First-principles data

(100)-oriented FeB-type hafnium monosilicide surface, t_film = 10.2 Å | DFT (PBEsol) | E_vac − EF 2.86 eV
rutile manganese(II) fluoride in P4_2/mnm, bismuth substitutional on manganese, 1 in every 8 substituted | r2SCAN+rVV10 | computed max. energy gap near EF 1.441 eV | computed occupied-unoccupied gap 0.897 eV [experiment: undoped MnF2 (rutile, P42/mnm): band gap 9.0 eV]
Au2S3 in Fdd2, (010) surface, 10.6 Å film | DFT (r2SCAN) (remark: doubtful: it includes the strain energy of another functional's geometry) | surface energy per unit area 0.49 J/m^2
monoclinic ZnI2O6 in P2_1, silicon substitutional on iodine (site 1 of 2), Si doping level: 12.5% | HSE06@PBE | computed max. energy gap near EF 3.440 eV | computed occupied-unoccupied gap 0.896 eV | total magnetization of the cell 1 μB | largest local spin magnetic moment μ_spin 0.142 μB [experiment: undoped ZnI2O6 (P21): band gap 3.9 eV (powder, optical absorption edge)]
rhombohedral ordered ScIn0.5Ga0.5O3 in R3 | hybrid DFT (HSE06) | computed band gap 4.95 eV
(11-20)-oriented rhombohedral ordered In0.8Al0.2P0.6As0.4 surface in R3m, t_film = 4.1 Å | DFT (LDA) | E_vac − E_CBM 3.91 eV
Ti2Ni2GeSi in Pmn21, (100) surface, 7.3 Å film | SevenNet-l3i5 (machine-learned potential) | surface energy per unit area 1.90 J/m^2
orthorhombic ordered AlP0.4As0.6 in Imm2, neutral aluminum antisite on the arsenic site (site 2 of 2), 30-atom cell, μi = μi(pure element) | MACE-MPA-0 (machine-learned potential) | E_form 2.62 eV
rhombohedral TlSbPBr in R3m, neutral antimony monovacancy, 28-atom cell, μi = μi(pure element) | DFT (PBE) (remark: doubtful: it includes the strain energy of another functional's geometry) | E_form 1.42 eV
InAlO3 in R3m, (11-20) surface, 6.5 Å film | DFT (PBEsol) | surface energy per unit area 1.36 J/m^2
Pb3S2Se in Immm | DFT (LDA) (remark: doubtful: the gap is so narrow that the bands may be inverted) | conduction-band effective mass 0.11 m_e
(11-20)-oriented trigonal NiCuIn surface in P3m1, t_film = 8.4 Å | DFT (LDA) | DOS within ~0.2 eV of EF 0.535 states/eV per atom
monoclinic SnGe2O6 in C2/c | DFT (r2SCAN) | conduction-band effective mass 0.34 m_e
TiMoC in P3m1, neutral Mo interstitial, 27-atom cell, from the pure elements | PET-OMAD-S (machine-learned potential) | E_form 6.03 eV
(110)-oriented cubic MnNi2Al surface in Fm-3m, t_film = 4.0 Å | DFT (LDA) | magnetic moment 1.07 Bohr magnetons per atom
(001)-oriented tetragonal ordered Hf0.5Zr0.5N surface in I4_1/amd, t_film = 9.1 Å | rev-vdW-DF2 | computed band gap 0.00 eV